Calculated properties

HSE03 run on CaAl2Si2-type Cd2BaAs2 finished: calculated E_g = 0.79 eV; vs experiment: band gap 0.73 eV (powder, photoluminescence)
DFT (LDA) run on Cr2AlBi (space group P21) finished: density of electronic states g(E) within roughly 0.2 eV on either side of the Fermi level = 1.101 states/eV per atom, spin polarization near the Fermi level = 28.25 %, highest spin moment of any atom = 0.923 Bohr magnetons